Simulation summary

Within PET-OMat-S (machine-learned potential), SnGe (R-3m, #166) (under biaxial strain of -1% in the (0001) plane) is found to have a strain-induced change in total energy of 1.598 meV per atom and an avg. in-plane stress (+ = tension) of -0.853 GPa.

Within PBEsol, Ag₂CdSnS₄ (I-42m, #121) is found to have an atomic volume of 23.8 Å3/atom.

Within LAK, rock-salt ScS (Fm-3m) (-0.75% uniaxial strain along [001]) is found to have a theoretical band gap Eg of 0.00 eV. Experiment gives unstrained ScS (Fm-3m) a band gap of 0 eV (a metal, no gap).

RbKTl2In4Te4 (C2/m) was studied in PBEsol, where its atomic volume equals 32.7 Å3/atom.

Within PET-OMat-S (machine-learned potential), Y₃Te₂Se (P-3m1, #164) is found to have a wavenumber of the lowest-lying optical phonon at the Brillouin zone centre (negative if imaginary) of 83.16 cm^-1.

Within MACE-MPA-0 (machine-learned potential), Nb₂Ru (P-3m1, #164) (remark: without LO-TO splitting) is found to have an ω_max(Γ) of 236 cm^-1.

Nb3W2 (R-3m) was studied in r²SCAN+SOC, where its atomic volume equals 17.1 Å3/atom.

Within PBEsol, CsKC₈N₆ (Cm, #8) is found to have a compression modulus of 10 GPa.